compound	space group	case	theory	remark	result	measured
Sr2Te3	P-1	-	DFT (PBEsol)	-	Hill shear modulus 11.82 GPa; Hill-averaged Young's modulus 31.22 GPa; isotropic Poisson ratio (VRH) 0.321; longitudinal wave velocity of the polycrystalline aggregate 2.950 km/s; shear sound speed (polycrystalline) 1.514 km/s	-
Ir3Pt4Cu	P4/mmm	at the lattice parameters of Co3Pt4Cu	MACE-MPA-0 (machine-learned potential)	-	Hill shear modulus 162.0 GPa; Hill-averaged Young's modulus 433.6 GPa; elastic stiffness coefficient c11 676.3 GPa; elastic stiffness coefficient c12 289.0 GPa; elastic stiffness coefficient c13 375.1 GPa; elastic stiffness coefficient c33 585.7 GPa	-
ytterbium diiodide (YbI2)	Pnnm	-	DFT (PBEsol)	4f levels left out	Hill shear modulus 10.09 GPa; Hill-averaged Young's modulus 26.02 GPa; isotropic Poisson ratio (VRH) 0.289; longitudinal wave velocity of the polycrystalline aggregate 2.360 km/s; shear sound speed (polycrystalline) 1.285 km/s	-
Hf3NbO8	Cmmm	-	SevenNet-0 (machine-learned potential)	-	Hill shear modulus 97.52 GPa; Hill-averaged Young's modulus 256.2 GPa; isotropic Poisson ratio (VRH) 0.314; longitudinal wave velocity of the polycrystalline aggregate 6.105 km/s; shear sound speed (polycrystalline) 3.182 km/s; Debye temperature from elastic wave velocities 478.6 K	-
CuSn2Sb3	Cm	-	MACE-MPA-0 (machine-learned potential)	-	Hill shear modulus 11.15 GPa; Hill-averaged Young's modulus 30.78 GPa; isotropic Poisson ratio (VRH) 0.380; longitudinal wave velocity of the polycrystalline aggregate 3.167 km/s; shear sound speed (polycrystalline) 1.392 km/s; Debye temperature from elastic wave velocities 147.3 K	-
Fe6Co2Pt3Ni	Amm2	-	EAM (force field)	-	Hill shear modulus 42.28 GPa; Hill-averaged Young's modulus 117.0 GPa; isotropic Poisson ratio (VRH) 0.384; longitudinal wave velocity of the polycrystalline aggregate 4.203 km/s; shear sound speed (polycrystalline) 1.824 km/s; Debye temperature from elastic wave velocities 268.4 K	-
MnPdNi5	Imm2	-	PET-OMat-S (machine-learned potential)	-	Hill shear modulus 90.79 GPa; Hill-averaged Young's modulus 240.1 GPa; isotropic Poisson ratio (VRH) 0.322; longitudinal wave velocity of the polycrystalline aggregate 6.062 km/s; shear sound speed (polycrystalline) 3.103 km/s; Debye temperature from elastic wave velocities 459.3 K	-
Sc2SnSe	Cmcm	-	PET-MAD-S 1.6 (machine-learned potential)	-	Hill shear modulus 36.28 GPa; Hill-averaged Young's modulus 93.11 GPa; isotropic Poisson ratio (VRH) 0.283; longitudinal wave velocity of the polycrystalline aggregate 4.740 km/s; shear sound speed (polycrystalline) 2.606 km/s; Debye temperature from elastic wave velocities 307.0 K	-
ordered Ga0.5In0.5As0.75Sb0.25	P3m1	-	PET-OMat-S (machine-learned potential)	-	Hill shear modulus 26.94 GPa; Hill-averaged Young's modulus 68.18 GPa; elastic stiffness coefficient c11 85.97 GPa; elastic stiffness coefficient c12 34.66 GPa; elastic stiffness coefficient c13 22.41 GPa; elastic stiffness coefficient c33 105.6 GPa	-
InPd4NiSn2	Amm2	-	MACE-MPA-0 (machine-learned potential)	-	Hill shear modulus 30.84 GPa; Hill-averaged Young's modulus 85.01 GPa; isotropic Poisson ratio (VRH) 0.378; longitudinal wave velocity of the polycrystalline aggregate 3.917 km/s; shear sound speed (polycrystalline) 1.733 km/s; Debye temperature from elastic wave velocities 226.9 K	-
BeZn3SSe3	Cm	-	PET-OMat-S (machine-learned potential)	-	Hill shear modulus 32.87 GPa; Hill-averaged Young's modulus 83.87 GPa; isotropic Poisson ratio (VRH) 0.276; longitudinal wave velocity of the polycrystalline aggregate 4.772 km/s; shear sound speed (polycrystalline) 2.656 km/s; Debye temperature from elastic wave velocities 318.6 K	-
MnCoNbSi2	I-4m2	-	r2SCAN meta-GGA	not the ground state; doubtful	Hill shear modulus 77.73 GPa; Hill-averaged Young's modulus 202.9 GPa; elastic stiffness coefficient c11 245.0 GPa; elastic stiffness coefficient c12 151.7 GPa; elastic stiffness coefficient c13 122.9 GPa; elastic stiffness coefficient c33 275.4 GPa	-
Mn3PtN	P-4m2	-	MACE-MPA-0 (machine-learned potential)	doubtful	Hill shear modulus 91.48 GPa; Hill-averaged Young's modulus 228.7 GPa; isotropic Poisson ratio (VRH) 0.250; longitudinal wave velocity of the polycrystalline aggregate 5.130 km/s; shear sound speed (polycrystalline) 2.962 km/s; Debye temperature from elastic wave velocities 428.7 K	-
ordered Hf0.5Ti0.5SSe	Cm	-	r²SCAN+rVV10	-	Hill shear modulus 25.68 GPa; Hill-averaged Young's modulus 62.79 GPa; isotropic Poisson ratio (VRH) 0.223	-
CoFe8Pt3	P2/m	-	PET-OMat-S (machine-learned potential)	-	Hill shear modulus 54.91 GPa; Hill-averaged Young's modulus 144.5 GPa; isotropic Poisson ratio (VRH) 0.316; longitudinal wave velocity of the polycrystalline aggregate 4.177 km/s; shear sound speed (polycrystalline) 2.167 km/s; Debye temperature from elastic wave velocities 307.8 K	-
Li2FeGeSe4	Pmn21	-	PET-OMat-S (machine-learned potential)	-	Hill shear modulus 14.04 GPa; Hill-averaged Young's modulus 37.08 GPa; isotropic Poisson ratio (VRH) 0.321; longitudinal wave velocity of the polycrystalline aggregate 3.648 km/s; shear sound speed (polycrystalline) 1.874 km/s; Debye temperature from elastic wave velocities 217.2 K	-
GdHfN2	R-3m	-	PET-OMat-S (machine-learned potential)	-	Hill shear modulus 138.3 GPa; Hill-averaged Young's modulus 334.1 GPa; elastic stiffness coefficient c11 366.9 GPa; elastic stiffness coefficient c12 94.68 GPa; elastic stiffness coefficient c13 109.5 GPa; elastic stiffness coefficient c33 355.3 GPa	-
Mo2CrTaN4	P-3m1	at the lattice parameters of Mo2CrRuN4	MACE-MPA-0 (machine-learned potential)	-	Hill shear modulus 200.7 GPa; Hill-averaged Young's modulus 531.0 GPa; elastic stiffness coefficient c11 746.0 GPa; elastic stiffness coefficient c12 359.1 GPa; elastic stiffness coefficient c13 365.2 GPa; elastic stiffness coefficient c33 843.8 GPa	-
Au7Cu2	C2/m	-	EAM (force field)	-	Hill shear modulus 34.85 GPa; Hill-averaged Young's modulus 97.45 GPa; isotropic Poisson ratio (VRH) 0.398; longitudinal wave velocity of the polycrystalline aggregate 3.431 km/s; shear sound speed (polycrystalline) 1.411 km/s; Debye temperature from elastic wave velocities 189.2 K	-
BaSnO3	R-3m	-	DFT (PBEsol)	-	Hill shear modulus 34.30 GPa; Hill-averaged Young's modulus 92.42 GPa; elastic stiffness coefficient c11 168.3 GPa; elastic stiffness coefficient c12 59.46 GPa; elastic stiffness coefficient c13 58.50 GPa	BaSnO3 (Pm-3m): shear modulus = 99.9 GPa (polycrystal, 95% dense, ultrasonic pulse-echo), Young's modulus = 244 GPa (ceramic, 298 K, 95% dense)
Hf4Zn2Sn5	P2/m	-	SevenNet-l3i5 (machine-learned potential)	-	Hill shear modulus 22.14 GPa; Hill-averaged Young's modulus 60.55 GPa; isotropic Poisson ratio (VRH) 0.367; longitudinal wave velocity of the polycrystalline aggregate 3.244 km/s; shear sound speed (polycrystalline) 1.486 km/s; Debye temperature from elastic wave velocities 178.9 K	-
SrAl2P2	P63/mmc	-	PBEsol+D3	-	Hill shear modulus 44.56 GPa; Hill-averaged Young's modulus 110.1 GPa; elastic stiffness coefficient c11 132.5 GPa; elastic stiffness coefficient c12 40.83 GPa; elastic stiffness coefficient c13 36.89 GPa; elastic stiffness coefficient c33 130.6 GPa	-
Ti3PtS8	R-3m	-	PET-OMat-S+D3(BJ) (machine-learned potential)	-	Hill shear modulus 12.03 GPa; Hill-averaged Young's modulus 32.25 GPa; elastic stiffness coefficient c11 108.6 GPa; elastic stiffness coefficient c12 27.41 GPa; elastic stiffness coefficient c13 11.80 GPa; elastic stiffness coefficient c33 34.42 GPa	-
VCrMo2C2N2	P-3m1	-	MACE-MPA-0 (machine-learned potential)	-	Hill shear modulus 172.1 GPa; Hill-averaged Young's modulus 450.2 GPa; elastic stiffness coefficient c11 594.2 GPa; elastic stiffness coefficient c12 261.9 GPa; elastic stiffness coefficient c13 263.3 GPa; elastic stiffness coefficient c33 779.9 GPa	-
Fe2CoPtNi2	P4mm	-	PET-OMat-S (machine-learned potential)	-	Hill shear modulus 70.50 GPa; Hill-averaged Young's modulus 186.3 GPa; elastic stiffness coefficient c11 307.2 GPa; elastic stiffness coefficient c12 75.78 GPa; elastic stiffness coefficient c13 144.4 GPa; elastic stiffness coefficient c33 218.8 GPa	-
Rb2NaBi	P63/mmc	-	DFT (PBEsol)	-	Hill shear modulus 7.52 GPa; Hill-averaged Young's modulus 18.69 GPa; elastic stiffness coefficient c11 24.63 GPa; elastic stiffness coefficient c12 8.31 GPa; elastic stiffness coefficient c13 6.15 GPa; elastic stiffness coefficient c33 19.45 GPa	-
zinc polonide (ZnPo)	P63mc	-	DFT (PBEsol)	-	Hill shear modulus 17.58 GPa; Hill-averaged Young's modulus 46.35 GPa; total energy per atom referenced to the zinc-blende (B3) structure 9.08 meV/atom; isotropic Poisson ratio (VRH) 0.318; longitudinal wave velocity of the polycrystalline aggregate 2.995 km/s; shear sound speed (polycrystalline) 1.546 km/s	-
CoPdCu	Imm2	-	EAM (force field)	-	Hill shear modulus 46.38 GPa; Hill-averaged Young's modulus 126.0 GPa; isotropic Poisson ratio (VRH) 0.358; longitudinal wave velocity of the polycrystalline aggregate 4.595 km/s; shear sound speed (polycrystalline) 2.160 km/s; Debye temperature from elastic wave velocities 309.9 K	-
Bi3AlO	Pm-3m	-	MACE-MPA-0 (machine-learned potential)	-	Hill shear modulus 9.04 GPa; Hill-averaged Young's modulus 26.06 GPa; elastic stiffness coefficient c11 99.48 GPa; elastic stiffness coefficient c12 60.43 GPa; elastic stiffness coefficient c44 5.09 GPa; isotropic Poisson ratio (VRH) 0.441	-
ordered Al0.5Ga1.5Si2O7	P1	-	SevenNet-0 (machine-learned potential)	-	Hill shear modulus 64.43 GPa; Hill-averaged Young's modulus 162.0 GPa; isotropic Poisson ratio (VRH) 0.257; longitudinal wave velocity of the polycrystalline aggregate 7.197 km/s; shear sound speed (polycrystalline) 4.114 km/s; Debye temperature from elastic wave velocities 605.6 K	-
Co7Au	Fm-3m	-	DFT (PBEsol)	doubtful: the cell is unstable against strain in DFT	Hill shear modulus 105.9 GPa; Hill-averaged Young's modulus 276.2 GPa; elastic stiffness coefficient c11 312.2 GPa; elastic stiffness coefficient c12 195.3 GPa; elastic stiffness coefficient c44 157.6 GPa; isotropic Poisson ratio (VRH) 0.303	-
Mo2GaC	P-6m2	-	MACE-MPA-0 (machine-learned potential)	-	Hill shear modulus 86.37 GPa; Hill-averaged Young's modulus 227.8 GPa; energy relative to the P63/mmc phase 62.46 meV/atom; isotropic Poisson ratio (VRH) 0.319; longitudinal wave velocity of the polycrystalline aggregate 6.056 km/s; shear sound speed (polycrystalline) 3.123 km/s	-